When KAg₂PS₄ (I-42m, no. 121) is calculated with GGA-PBE, the computed Eg is 1.24 eV. Experimentally, KAg2PS4 (I-42m) has an optical gap of 2.92 eV (at an unstated temperature, from a Tauc plot).

When C (Fd-3m, no. 227) (under +5.4% shear between [110] and [001]) is calculated with GW (G₀W₀@PBE), the computed Eg is 5.14 eV. As measured, unstrained C (diamond, Fd-3m) has a band gap of 5.33 eV (indirect).

We ran LDA on SiGe₇ (P3m1, no. 156) (uniaxial strain ε = -1.5% along [0001]) and found that its computed Eg is 0.00 eV.

When HfTiSe₄ (P-4m2, no. 115) (4 GPa) is calculated with GGA-PBE, the computed Eg is 0.00 eV.

We ran HSE on LaLu3O6 (P3m1) and found that its computed Eg is 5.50 eV.

When GeSiO₄ (F-43m, no. 216) is calculated with GGA-PBEsol, the computed Eg is 3.98 eV.

When AsI₃ (R-3, no. 148) (1.5 GPa) is calculated with LDA, the computed Eg is 1.85 eV. Experimentally, AsI3 (R-3) at ambient pressure has a band gap of 2.31 eV (90 K, indirect, optical absorption).

When WMoS₂Se₂ (P-6m2, no. 187) (+3% equibiaxial strain in (0001), other strain components zero) is calculated with r²SCAN (remark: doubtful: the gap is so narrow that the bands may be crossed or inverted), the computed Eg is 0.10 eV. Experiment gives WMoS2Se2 (alloy, P63/mmc) an optical gap of 1.74 eV (nanostructure, UV-Vis absorbance).

When MoCrS₂Se₂ (P3m1, no. 156) ((0001) in-plane biaxial strain of +1.2%) is calculated with rev-vdW-DF2, the computed Eg is 0.00 eV.

When CuPt-ordered InGaSb₂ (uniaxial strain ε = -2% along [11-20]) is calculated with HSE06+SOC (remark: doubtful: the gap is so narrow that the bands may be crossed or inverted), the computed Eg is 0.13 eV. As measured, unstrained Ga0.5In0.5Sb (alloy, F-43m) has a band gap of 0.43 eV.

We ran HSE on BaSrTi₂O₆ (Amm2, no. 38) (under +3.6% shear between [010] and [001]) and found that its computed Eg is 3.40 eV. When Ba0.5Sr0.5TiO3 (alloy, Pm-3m) is measured, the optical gap is 3.96 eV (film).

When LiGaC (P6₃/mmc, no. 194) is calculated with GGA-PBEsol, the computed Eg is 1.05 eV.

When Ba₂LaTaO₆ (C2/m, no. 12) is calculated with LDA, the computed Eg is 3.53 eV.

When PbFI (P4/nmm) is calculated with GGA-PBEsol, the computed Eg is 2.23 eV.

When CdHgZn2S4 (P3m1) (-1% biaxial strain in the (10-10) plane) is calculated with HSE06@PBE, the computed Eg is 1.83 eV.

When Pb₅GeSi₂ (Cm, no. 8) is calculated with r2SCAN+D3(BJ), the computed Eg is 0.00 eV.